Calculated properties

## InGa$_3$Se$_3$S (P3m1, trigonal), neutral In-on-S antisite, pure-element reservoirs, 32-atom supercell
PET-OMat-S+D3(BJ) (machine-learned potential) results
formation energy: 3.1 eV

## β-GaS (P63/mmc), sheet, 1 layer
r2SCAN+D3(BJ) results
ionization potential: 6.6 eV
expt.: GaS (P63/mmc): ionisation energy = 6.5 eV (ultraviolet photoemission in ultrahigh vacuum)

## ordered AlTe$_{0.5}$Se$_{0.5}$ (R3m, rhombohedral), 2D form, 1-layer slab
SevenNet-l3i5+D3(BJ) (machine-learned potential) results
cleavage energy: 0.2 J/m²

## Co$_4$AlFe$_3$ (Im$\bar{3}$m, cubic)
PBE results
volume: 12 Å³ per atom

## GeCrTe$_3$, Ge-site Al in a sheet, substitution level 1/6
PBEsol results
work function: 4.9 eV

## ordered InTe$_{0.5}$S$_{0.5}$, 2D form
r2SCAN+D3(BJ) results
electron affinity: 4.3 eV

## In$_4$GaBAl$_2$Sb$_8$ (Cm, monoclinic)
PBEsol results
energy of mixing from In2GaAlSb4 and In2BAlSb4 in the Pm structure: 2.157 meV/atom

## Rh2S3, (0001) film, about 8 Å thick, with Al for the outermost Rh
rSCAN results
calculated band gap: 1.1 eV

## beta-TaNO(001) surface (P2$_1$/c, monoclinic), thickness t = 10.2 Å
PBE results
remark: doubtful: it includes the strain energy of another functional's geometry
surface energy: 1.5 J/m²

## chalcopyrite CuGaSe$_2$
WC results
formation energy: -0.4 eV per atom
expt.: formation enthalpy = -316.6 kJ/mol

## BiSbTe$_3$, neutral Sb vacancy in a sheet, pure-element reservoirs, 20-atom supercell
SCAN results
remark: doubtful: it includes the strain energy of another functional's geometry
formation energy: 1.5 eV

## ordered Sc$_{0.75}$In$_{0.25}$N (Pm$\bar{3}$m, cubic)
rev-vdW-DF2 results
calculated band gap: 0.4 eV

## CdCr$_2$Se$_4$ spinel
PBEsol results
volume: 22 Å³ per atom
expt.: volume = 22.07 Å³/atom (diffraction)

## Ru$_2$Ir$_2$CuAl$_3$ (I$\bar{4}$m2, tetragonal), Al-site Ge (site 2 of 2), 8.33% Ge-doped
PBEsol results
lattice constant a: 4.200 Å
lattice constant c: 11.90 Å
mean distance from the doped site to its 8 nearest neighbours: 2.559 Å
change in volume per atom: 0.122 %

## ordered W$_{0.5}$Mo$_{0.5}$Te$_2$ (Pm, monoclinic)
PBEsol results
density of states within about 0.4 eV of the Fermi level: 0.322 states/eV per atom

## fcc Al
PBEsol results
density of states within about 0.4 eV of the Fermi level: 0.388 states/eV per atom